Ga4C [P-43m], under 8 GPa pressure | r²SCAN | calculated band gap: 0.00 eV
rock-salt LaP [Fm-3m], -2.4% biaxial strain in the (001) plane | PBEsol | lowest optical phonon at the zone centre (negative if imaginary): 126.7 cm⁻¹
TaNb2Ru9 [Cmmm] | optB88-vdW (remark: doubtful: it includes the strain energy of another functional's geometry) | formation energy: -0.15 eV/atom
GaAlN2 [P2/m] | PBE | calculated smallest direct gap: 0.268 eV
zinc-blende AlAs [F-43m], -2% biaxial strain in the (001) plane | GFN1-xTB (tight binding) | lowest optical phonon at the zone centre (negative if imaginary): 346.5 cm⁻¹
hexagonal boron nitride, +0.75% biaxial strain parallel to (0001) | HSE06@PBE | calculated smallest direct gap: 4.781 eV; vs expt.: BN (hexagonal layered, P63/mmc): smallest direct gap = 6.36 eV (film, 300 K, photocurrent excitation spectroscopy)
indium monotelluride [P6_3/mmc] | PBE+D3 (remark: doubtful: it includes the strain energy of another functional's geometry) | formation energy: -0.34 eV/atom; vs expt.: InTe (I4/mcm): formation enthalpy = -71.2 kJ/mol (298.15 K, direct synthesis in a calorimetric bomb)
AlB5N4P2 [P3m1] | RPBE (remark: doubtful: it includes the strain energy of another functional's geometry) | formation energy: 0.08 eV/atom
TaNbC2 [P4/mmm], under 5 GPa pressure | PBEsol | density of states within about 0.2 eV of the Fermi level: 0.326 states/eV per atom | mean Fermi velocity: 8.764 10⁵ m/s
Sb2Se2Te, two-dimensional crystal, +3% in-plane biaxial strain | LDA (remark: doubtful) | energy relative to the unstrained cell: 12.69 meV/atom
Na3LiZn2S4 [Imm2] | MACE-MPA-0 (machine-learned potential) (remark: without LO-TO splitting) | highest zone-center phonon frequency: 467 cm-1
TeMoO6 [P4mm], at the lattice parameters of WMoO6 | PET-OMAD-S (machine-learned potential) | lowest optical phonon at the zone centre (negative if imaginary): -176.3 cm⁻¹